Formula  Symmetry  Method  Remark  Magnetization M [μ_B/atom]  measured
monoclinic Sr<sub>2</sub>CuTaO<sub>6</sub>  C2/m  DFT (r2SCAN)  -  0.00  -
cubic FeCo<sub>2</sub>Pd  Fm-3m  DFT (r2SCAN)  -  1.77  -
orthorhombic Y<sub>3</sub>ScO<sub>4</sub>Br<sub>4</sub>  Amm2  vdW-DF3-opt2  -  0.00  -
monoclinic AgNi<sub>3</sub>Cl<sub>8</sub>  P2/m  r2SCAN+U  the magnetic order is undecided  0.00  -
monoclinic LuYCl<sub>6</sub>  Cc  r2SCAN+rVV10  -  0.00  -
orthorhombic MgMn<sub>4</sub>Ni<sub>5</sub>  Cmmm  r2SCAN+rVV10  -  0.06  -
monoclinic Cu<sub>2</sub>BI<sub>5</sub>  C2  HSE06+D3  -  0.00  -
Li2CoSe2  Ibam  DFT (r2SCAN)  -  0.00  -
NbVO5  Pmn21  DFT (r2SCAN)  -  0.00  -
orthorhombic LaCuZn<sub>2</sub>  Cmcm  DFT (PBE)  -  0.00  -
MgRh6Sb4  P-6m2  DFT (r2SCAN)  -  0.00  -
AgCl6KPd  R3, rhombohedral  r2SCAN+rVV10  -  0.00  -
Y4Sn3  I-43d  DFT (PBE)  -  0.00  -
monoclinic BaBiBS<sub>4</sub>  C2/m  DFT (PBE)  -  0.00  -
rhombohedral FeMo(SO<sub>4</sub>)<sub>3</sub>  R3  DFT (r2SCAN)  -  0.12  -
triclinic Hg<sub>3</sub>(BO<sub>3</sub>)<sub>2</sub>  P-1  r2SCAN+rVV10  -  0.00  -
V3B2O8  C2/m  DFT (PBE)  -  0.00  -
rhombohedral Li<sub>2</sub>YPd<sub>2</sub>As<sub>2</sub>  R-3m  DFT (r2SCAN)  -  0.00  -
triclinic LiCo(PO<sub>4</sub>)F  P-1  DFT (r2SCAN)  -  0.00  -
rhombohedral Si<sub>7</sub>B<sub>6</sub>O<sub>23</sub>  R3  DFT (r2SCAN)  -  0.00  -
monoclinic Ba<sub>2</sub>Bi<sub>2</sub>O<sub>5</sub>  P2<sub>1</sub>/c  DFT (r2SCAN)  -  0.00  -
tetragonal CoPdAs  P4/nmm  DFT (r2SCAN)  -  0.00  -
orthorhombic YbMgSc<sub>2</sub>O<sub>5</sub>  Cmcm  DFT (PBE)  -  0.00  -
tetragonal Co<sub>2</sub>ReO<sub>6</sub>  P4<sub>2</sub>/mnm  DFT (r2SCAN)  -  0.00  -
tetragonal CoNi  P4/nmm  DFT (r2SCAN)  -  1.29  Co0.5Ni0.5 (alloy, Fm-3m): saturation moment per atom 1.14 μB
tetragonal Na<sub>5</sub>EuO<sub>4</sub>  P-42m  DFT (r2SCAN)  the magnetic order is undecided  0.60  -
Sr2CrOsO6  R-3  DFT (r2SCAN)  -  0.00  saturation moment per atom 0.022 μB (polycrystal, 4.5 K, vibrating-sample magnetometry up to 35 T)
triclinic ZrCl<sub>2</sub>  P-1  r2SCAN+D4  -  0.00  -
hexagonal RbW<sub>3</sub>Se<sub>3</sub>  P6<sub>3</sub>/m  DFT (r2SCAN)  -  0.00  -
orthorhombic YFe<sub>2</sub>AsN  Cmcm  DFT (r2SCAN)  -  0.00  -
K3LuSb2  Ibam, orthorhombic  DFT (r2SCAN)  -  0.00  -
tetragonal MnOF  P4<sub>1</sub>2<sub>1</sub>2  r2SCAN+rVV10  -  0.00  -